Simulation summary

When LiGaCl₄ [I-4, #82] is calculated with r²SCAN+rVV10, the wavenumber of the lowest optical phonon at the Γ point is 70 cm-1, the maximum phonon frequency ω_max at Γ (with NAC) is 410 cm-1 and the mean polar phonon frequency is 150 cm-1.
When Ac2Ni2Cl [P-6m2] is calculated with GGA-PBEsol, the phonon-limited resistivity along the most conductive direction at 300 K is 47.47 μΩ-cm, the maximum-to-minimum directional resistivity ratio is 12.51, the Ziman resistivity ρ_e-ph at T = 77 K is 14.17 μΩ-cm, the temperature coefficient of the phonon-limited resistivity at 300 K is 0.35 % per K, the electron momentum relaxation time at 300 K (Drude model) is 9.3 fs and the DFT-PBEsol intraband plasma frequency is 2.77 eV.
When Cs₂GeCl₄ [Pnma, #62] is calculated with r²SCAN+rVV10, the net magnetic moment μ is 0.00 μB/atom.
When B₂O₃ [C2, #5] is calculated with HSE, the calculated electronic band gap is 8.22 eV. When B2O3 (phase not stated) is measured, the band gap is 9.0 eV.
When Hg₃SiS₂F₆ [P-3m1, #164] is calculated with HSE, the calculated electronic band gap is 4.45 eV.
We ran DD-r²SCANH with spin-orbit coupling on KGaSbH [P3m1] and found that its calculated electronic band gap is 1.54 eV.
When NiAs-type PtBi [P6₃/mmc, #194] is calculated with r²SCAN, the phonon-limited resistivity at 300 K along the most conductive direction (r2SCAN) is 10.42 μΩ-cm.
When CsKAs₃ [Fmmm, #69] is calculated with r²SCAN, the net magnetic moment μ is 0.00 μB/atom.
When V₃P [I-4, #82] is calculated with r²SCAN, the formation energy per atom is -0.72 eV atom⁻¹.
We ran r²SCAN on Li₂SnGeS₄ [I-42m, #121] and found that its formation energy per atom is -0.86 eV atom⁻¹.
When K₂AgNbO₄ [Amm2, #38] is calculated with r²SCAN, for one domain at 0 K, the abs(d_33) is 21.3 pC/N.
When BaLaPt4Ge4 [Pm] is calculated with r²SCAN, the volume per atom is 20.2 Å3/atom.
When β-SrCN₂ is calculated with HSE, the volume per atom is 17.2 Å3/atom. Experiment gives it a volume of 17.12 Å³/atom (293 K, diffraction).
When NaRaF₃ [Pm-3m, #221] is calculated with r²SCAN+rVV10, the static dielectric constant is 29.6.
When Pt2GeTe2 [Pbcn] is calculated with a learned potential, which relaxed it where DFT didn't, the volume after relaxation with a machine-learning potential only is 21.35 Å3/atom, the formation energy (MLIP relaxation, no DFT) is -0.333 eV atom⁻¹ and the MLIP E_hull (MLIP-relaxed structure) is 115 meV per atom.
We ran r²SCAN on KNO₃ [P6₃mc, #186] and found that its formation energy per atom is -1.05 eV atom⁻¹. When KNO3 (orthorhombic, Pnma) is measured, the formation enthalpy is -492.8 kJ/mol (298 K).